DFT results

Q: What does MACE-MPA-0 (machine-learned potential) give for Co₄HfTaSi₄ (#65) (remark: without LO-TO splitting)?
A: The highest phonon wavenumber at q = 0 (without LO–TO splitting) is 512 cm-1.

Q: What does DFT-PBEsol give for Mo₂PtB₂ (#71)?
A: The room-temperature resistivity is 28.9 μΩ·cm.

Q: What does DFT (LDA) give for α-KHF₂ (#140)?
A: The mean atomic volume is 12.1 Å^3/atom.
Experimentally, KHF2 (I4/mcm) has a volume of 13.68 Å³/atom (diffraction).

Task: estimate the WC result for ScAsSe₃ (#11).
Answer: mean atomic volume 23.8 Å^3/atom

Q: What does DFT-PBEsol give for K2Tl3InCl6 (C2) (on the lattice of K2Tl3InBr6) (remark: without LO-TO splitting)?
A: The highest phonon wavenumber at q = 0 (without LO–TO splitting) is 129 cm-1.

Q: What does GLLB-SC give for ordered MgSb₀.₅As₁.₅ (#5)?
A: The calculated electronic band gap is 1.64 eV.

Task: estimate the PET-OMAD-S (machine-learned potential) result for ordered Mg₀.₄Cd₀.₆Se (#166) (shear strain of +1.8% between the [11̄00] and [112̄0] directions) (remark: without LO-TO splitting).
Answer: highest phonon wavenumber at q = 0 (without LO–TO splitting) 278 cm-1

Q: What does r2SCAN+SOC give for Y₄Ga₂Al (#166) (lattice fixed to that of Ca₄Ga₂Al)?
A: The average DOS within approximately ±0.2 eV of the Fermi level is 0.892 states/eV per atom.

Q: What does DFT-HSE06 give for SnGeC3Si (Cm) (remark: doubtful: it includes the strain energy of another functional's geometry)?
A: The ΔE_mix vs. Cm SnGe₄Si and Cm SnC₄Si is 22.79 meV atom⁻¹.

Q: What does PET-OMAD-S (machine-learned potential) give for ZnGa₂SiAs₄ (#121) (under biaxial strain of +1% in the (100) plane)?
A: The min. optical phonon freq. at Γ (imag. as negative) is 74.79 cm-1.

Task: estimate the PET-OMat-S (machine-learned potential) result for Pb₂Fe₂OS₂F₂ (#139) (under biaxial strain of -1% in the (001) plane).
Answer: min. optical phonon freq. at Γ (imag. as negative) 37.91 cm-1

Q: What does DFT-PBEsol give for Rb₂AlH₅ (#123) (lattice fixed to that of Cs₂AlH₅)?
A: The static k value is 10.2.

Q: What does DFT-PBEsol give for CaMg₂Te₃ (#12)?
A: The unit-cell parameter a is 7.380 Å, the lattice parameter b is 4.265 Å, the lattice constant c is 10.48 Å, the D_calc is 4.747 g/cm3, the nearest-neighbor distance averaged over all atoms is 2.985 Å and the average distance from Te to its 6 nearest neighbors is 3.020 Å.

Q: What does DSH+SOC give for ordered AgBr₀.₂I₀.₈ (#139) ((110) biaxial strain, ε∥ = +2%, ε⊥ = 0)?
A: The calculated minimum direct band gap is 3.433 eV.

Q: What does WC give for Pt2SSe (P-4m2) (-1% uniaxial strain along [110])?
A: The calculated electronic band gap is 0.16 eV.

Task: estimate the DFT-HSE06 result for Ba₂LaNbO₆ (#12) (uniaxial strain ∥ [100]: -1%).
Answer: unit-cell parameter a 10.39 Å, lattice parameter b 6.089 Å, lattice constant c 6.134 Å, D_calc 6.262 g/cm3, nearest-neighbor distance averaged over all atoms 2.173 Å and shortest La–neighbor distance in the first coordination shell 2.378 Å

Q: What does CAM-B3LYP give for KLiMgS₂ (#119)?
A: The calculated electronic band gap is 7.18 eV.

Q: What does HISS give for IrInO₄ (#14)?
A: The mean atomic volume is 11.4 Å^3/atom.

Task: estimate the HLE17 result for TaWS₂Se₂ (#156) (under biaxial strain of +2% in the (0001) plane).
Answer: average DOS within approximately ±0.2 eV of the Fermi level 0.514 states/eV per atom

Q: What does DD-RSH-CAM give for In₃GaAlP₅ (#8) (at a pressure of 6 GPa)?
A: The calculated electronic band gap is 2.09 eV.

Q: What does DFT-PBEsol give for MgB₂C₂ (#58)?
A: The mean atomic volume is 9.1 Å^3/atom.

Task: estimate the DFT-r2SCAN result for MgAu₂GeO₄ (#82) (lattice fixed to that of MgAg₂GeO₄).
Answer: min. optical phonon freq. at Γ (imag. as negative) -131.7 cm-1

Q: What does DFT-PBEsol give for Zn₂SiTe₄ (#121)?
A: The formation enthalpy is -0.22 eV per atom.

Q: What does DFT-r2SCAN give for AcCuOTe (#129) (under biaxial strain of +2% in the (001) plane)?
A: The elastic strain energy is 6.285 meV atom⁻¹ and the half-trace of the in-plane stress tensor (compression negative) is 2.261 GPa.

Task: estimate the DFT-PBEsol result for HfZr₅AuSn (#25).
Answer: average DOS within approximately ±0.4 eV of the Fermi level 0.821 states/eV per atom, G_VRH 65.77 GPa, Hill-averaged Young's modulus 167.2 GPa, maximum zone-centre vibrational frequency of the computational cell 254.1 cm-1, ΔE_mix vs. Pm3̄ Zr₆AuSn and Pm3̄ Hf₆AuSn 0.984 meV atom⁻¹ and νH 0.271

Q: What does AM05 give for rhombohedral KNbO₃ (#160)?
A: The calculated minimum direct band gap is 3.169 eV.

Task: estimate the HSE12 result for TaNbPd (#129).
Answer: average DOS within approximately ±0.2 eV of the Fermi level 0.547 states/eV per atom

Q: What does vdW-DF give for KGaTe₂ (#140) (remark: doubtful: it includes the strain energy of another functional's geometry)?
A: The formation enthalpy is -0.78 eV per atom.

Task: estimate the DFT-r2SCAN result for MgYCu₂Si₂ (#164) (lattice fixed to that of MgYPt₂Si₂).
Answer: ρ × λ parallel to the c axis 11.70 10⁻¹⁶ Ω m²

Task: estimate the DFT-r2SCAN result for MgGeP₂ (#122).
Answer: mean atomic volume 22.1 Å^3/atom

Q: What does TASK give for ordered In₀.₈Al₀.₂As (#119) (lattice fixed to that of In₄AlP₅)?
A: The calculated minimum direct band gap is 1.698 eV.

Task: estimate the DFT-HSE06 result for BiNbO₄ (#15).
Answer: calculated electronic band gap 3.71 eV
Experiment gives BiNbO4 (phase not stated) a band gap of 2.6 eV.